Simulation summary

rhombohedral MgSe₂ in R-3m was studied in HSE06, where its calculated E_gap equals 0.72 eV. Within HSE06, triclinic C₂₀H₁₃ClO₂S in P-1 is found to have a calculated E_gap of 3.36 eV. orthorhombic ClO₃PbV in Pnma was studied in HSE06, where its calculated E_gap equals 3.18 eV. In experiments on ClO3PbV (Pnma), the band gap is 2.25 eV (powder, diffuse reflectance). orthorhombic AlFeGa in Pmmm was studied in HSE06, where its calculated E_gap equals 0.00 eV. Within HSE06, monoclinic Br₄CeLa in P2/m is found to have a calculated E_gap of 0.00 eV. HfNiPt2 in P4/mmm was studied in r²SCAN, where its calculated E_gap equals 0.00 eV. monoclinic GaIrNi in C2/m was studied in r²SCAN, where its calculated E_gap equals 0.00 eV. RbSc(SO4)2 in P-3m1 was studied in HSE06, where its calculated E_gap equals 6.18 eV. monoclinic C₈H₆AgN₃ in P2₁/c was studied in HSE06, where its calculated E_gap equals 3.13 eV. Within r²SCAN, CeMg4N4 in C2/m is found to have a calculated E_gap of 1.59 eV. Within HSE06, monoclinic K₂O₃Th in C2/m is found to have a calculated E_gap of 5.27 eV. Within HSE06, cubic Mn₂PdTe₄ in Fd-3m is found to have a calculated E_gap of 0.00 eV. tetragonal As₂CuGe in I-42d was studied in HSE06, where its calculated E_gap equals 0.00 eV. monoclinic CaNi₂O₄ in C2/c was studied in r2SCAN+U, where its calculated E_gap equals 1.01 eV. triclinic Ag₂RbS₆U₂ in P-1 was studied in HSE06, where its calculated E_gap equals 0.40 eV. monoclinic BrCsF₂Tl₂ in P2₁/m was studied in HSE06, where its calculated E_gap equals 4.05 eV. Within HSE06, orthorhombic Fe₄La₂O₁₁Ra₂ in Cmmm is found to have a calculated E_gap of 3.31 eV. Within HSE06, triclinic AgMnO₈Se₂ in P-1 is found to have a calculated E_gap of 3.01 eV. rhombohedral Ag₃K₃P₂ in R-3m was studied in r2SCAN+rVV10, where its calculated E_gap equals 1.34 eV. Within r²SCAN, Ca3In2 in P42/mnm is found to have a calculated E_gap of 0.00 eV. Within HSE06, LiCuPdO4 in Imma is found to have a calculated E_gap of 2.33 eV. orthorhombic AlBa₃GaGe₂ in Imm2 was studied in r²SCAN, where its calculated E_gap equals 0.00 eV. Within r²SCAN, monoclinic AuCa₃Si₃ in C2/m is found to have a calculated E_gap of 0.00 eV. rhombohedral Br₄ORb₆ in R-3c was studied in r2SCAN+rVV10, where its calculated E_gap equals 1.98 eV. tetragonal CuO₄Pt in I4₁md was studied in HSE06, where its calculated E_gap equals 0.00 eV. orthorhombic Bi₂InPd₃ in Cmcm was studied in r²SCAN, where its calculated E_gap equals 0.00 eV. glaserite-type K3Na(SeO4)2 in P-3m1 was studied in HSE06, where its calculated E_gap equals 5.96 eV. tetragonal CoCrNiO₄ in P4₁ was studied in HSE06, where its calculated E_gap equals 3.17 eV. monoclinic Co₂O₉Sr₃W in C2/m was studied in HSE06, where its calculated E_gap equals 2.27 eV. cubic CuInNiRh in F-43m was studied in r²SCAN, where its calculated E_gap equals 0.00 eV. Within r²SCAN, Nb2CuAs in P21/m is found to have a calculated E_gap of 0.00 eV. trigonal AlF₆GaV in P312 was studied in r2SCAN+U, where its calculated E_gap equals 2.57 eV.